DFT results

When rhombohedral CaNi4O8 [R-3m, rhombohedral] is calculated with r2SCAN+U and HSE06, the high-frequency dielectric constant ε∞ is 6.06, the ionic dielectric constant is 3.94, the refractive index (RI) is 2.46, the Δn is 1.074, the sub-gap reflectivity R is 0.178 and the electronic part of the polarisability (αel) is 23.2 Å³ per formula unit.

We ran HSE06 on monoclinic Ba2FeV2O8(OH) [P21/m, monoclinic] and found that its high-frequency dielectric constant ε∞ is 3.71, its refractive index (RI) is 1.92, its Δn is 0.084, its sub-gap reflectivity R is 0.100 and its electronic part of the polarisability (αel) is 23.3 Å³ per formula unit.

When tetragonal MgCdSi2As4 [I-4, tetragonal] is calculated with HSE06, the high-frequency dielectric constant ε∞ is 9.48, the refractive index (RI) is 3.08, the Δn is 0.006, the sub-gap reflectivity R is 0.260 and the electronic part of the polarisability (αel) is 33.4 Å³ per formula unit.

When orthorhombic zinc gallium oxide [Imma, orthorhombic] is calculated with r²SCAN, the high-frequency dielectric constant ε∞ is 4.01, the ionic dielectric constant is 7.38, the refractive index (RI) is 2.00, the Δn is 0.012, the sub-gap reflectivity R is 0.111 and the electronic part of the polarisability (αel) is 8.58 Å³ per formula unit. Measurements on ZnGa2O4 (Fd-3m) find an electronic permittivity of 3.78 (single crystal, infrared ellipsometry). Measurements on ZnGa2O4 (spinel, Fd-3m) find a refractive index of 1.948 (single crystal, at 600 nm, ellipsometry).